Simulation summary

Within EAM (force field), Au (gold) (at 6 GPa) is found to have a volume of 16 A^3/atom. In experiments on Au (Fm-3m) at ambient pressure, the volume is 16.88 Å³/atom (293 K, diffraction).
GaAlN2 (P3m1) was studied in GGA-PBEsol, where its volume equals 11 A^3/atom.
graphite (carbon) (P63/mmc) (-1.5% uniaxial strain along [11-20]) was studied in rev-vdW-DF2, where its volume equals 9 A^3/atom. Experimentally, unstrained C (P63/mmc) has a volume of 8.82 Å³/atom (diffraction).
Na3VSe4 (I-43m) was studied in PET-MAD-S 1.6 (machine-learned potential), where its volume equals 25 A^3/atom.
ordered Ge0.5Si0.5C (R3m) (+3% biaxial strain in the (0001) plane) was studied in optB88-vdW, where its volume equals 13 A^3/atom.
C15 ZrZn2 (Fd-3m) (-3% uniaxial strain along [001]) was studied in r²SCAN, where its volume equals 16 A^3/atom. When unstrained ZrZn2 (Fd-3m) is measured, the volume is 16.86 Å³/atom (diffraction).
Within GGA-PBEsol, Li (lithium metal) (Fm-3m) is found to have a volume of 20 A^3/atom. Experimentally, it has a volume of 21.35 Å³/atom (diffraction).
rock-salt PbSe (Fm-3m) was studied in PET-MAD-S 1.6 (machine-learned potential), where its volume equals 30 A^3/atom. When PbSe (Fm-3m) is measured, the volume is 28.67 Å³/atom (298 K, diffraction).
zincblende beryllium sulphide (-3% uniaxial strain along [111]) was studied in PET-OMAD-S (machine-learned potential), where its volume equals 14 A^3/atom.
KTaO3 (Pm-3m) (+1% biaxial strain in the (001) plane) was studied in PW91, where its volume equals 13 A^3/atom. As measured, unstrained KTaO3 (Pm-3m) has a volume of 12.69 Å³/atom (298 K, diffraction).
Within GFN1-xTB (tight binding), β-tin is found to have a volume of 22 A^3/atom. Experimentally, it has a volume of 27.06 Å³/atom (298 K, diffraction).
ordered Hg0.5Cd0.5Se0.5Te0.5 (Pmm2) was studied in GGA-PBE, where its volume equals 33 A^3/atom.
c-boron phosphide (+2% uniaxial strain along [111]) was studied in GGA-PBEsol, where its volume equals 12 A^3/atom. As measured, unstrained BP (F-43m) has a volume of 11.77 Å³/atom (diffraction).
ordered K2Se0.25S0.75 (Pm-3m) was studied in GGA-PBEsol, where its volume equals 33 A^3/atom.
SrGaGeH (P3m1) was studied in PW91, where its volume equals 20 A^3/atom.
Within PET-OMAD-S (machine-learned potential), YRh3Al (Pm-3m) is found to have a volume of 18 A^3/atom.
bcc potassium metal (+1% uniaxial strain along [110]) was studied in MACE-MPA-0 (machine-learned potential), where its volume equals 75 A^3/atom. When unstrained K (Im-3m) is measured, the volume is 75.62 Å³/atom (diffraction).
Within PET-OMat-S (machine-learned potential), frankdicksonite (barium fluoride) (-1% biaxial strain in the (111) plane) is found to have a volume of 20 A^3/atom. When unstrained BaF2 (Fm-3m) is measured, the volume is 19.86 Å³/atom (diffraction).
O3-NaRhO2 (R-3m) (-1.5% biaxial strain in the (0001) plane) was studied in revPBE, where its volume equals 11 A^3/atom. In the lab, unstrained NaRhO2 (R-3m) shows a volume of 10.75 Å³/atom (diffraction).
Cd2ZnTe3 (I-4m2) was studied in RPBE, where its volume equals 35 A^3/atom.
Within r²SCAN, Ge2SiC (P-4m2) (+3% biaxial strain in the (001) plane) is found to have a volume of 17 A^3/atom.
Within GFN1-xTB (tight binding), InN (indium(III) nitride) (+1.5% biaxial strain in the (0001) plane) is found to have a volume of 18 A^3/atom. Measurements on unstrained InN (P63mc) find a volume of 15.39 Å³/atom (diffraction).
Within PET-MAD-S 1.6 (machine-learned potential), ordered Mg0.75Zn0.25O (P4/mmm) is found to have a volume of 9 A^3/atom.
ordered Ge0.125Si0.875 (P-4m2) was studied in LDA, where its volume equals 20 A^3/atom.
Ti2CuAl (P4/mmm) was studied in MACE-MPA-0 (machine-learned potential), where its volume equals 15 A^3/atom.
ordered Sc0.5In0.5N (R3m) (-0.8% biaxial strain in the (0001) plane) was studied in GGA-PBEsol, where its volume equals 15 A^3/atom.
Within PET-OMAD-S (machine-learned potential), HfZr2C2N (P3m1) is found to have a volume of 12 A^3/atom.
Within GGA-PBEsol, Al2NP (P3m1) is found to have a volume of 15 A^3/atom.
Within PET-MAD-S 1.6 (machine-learned potential), A15 Zr3Sn (Pm-3n) is found to have a volume of 22 A^3/atom. When Zr3Sn (Pm-3n) is measured, the volume is 22.31 Å³/atom (diffraction).
Within PET-OMAD-S (machine-learned potential), MAX-phase Ti2AlN (+2.4% biaxial strain in the (0001) plane) is found to have a volume of 13 A^3/atom.
BaPd (Cmcm) was studied in GGA-PBEsol, where its volume equals 29 A^3/atom.
Within GGA-PBEsol, InAl2PAs2 (P3m1) (-1.5% uniaxial strain along [1-100]) is found to have a volume of 24 A^3/atom.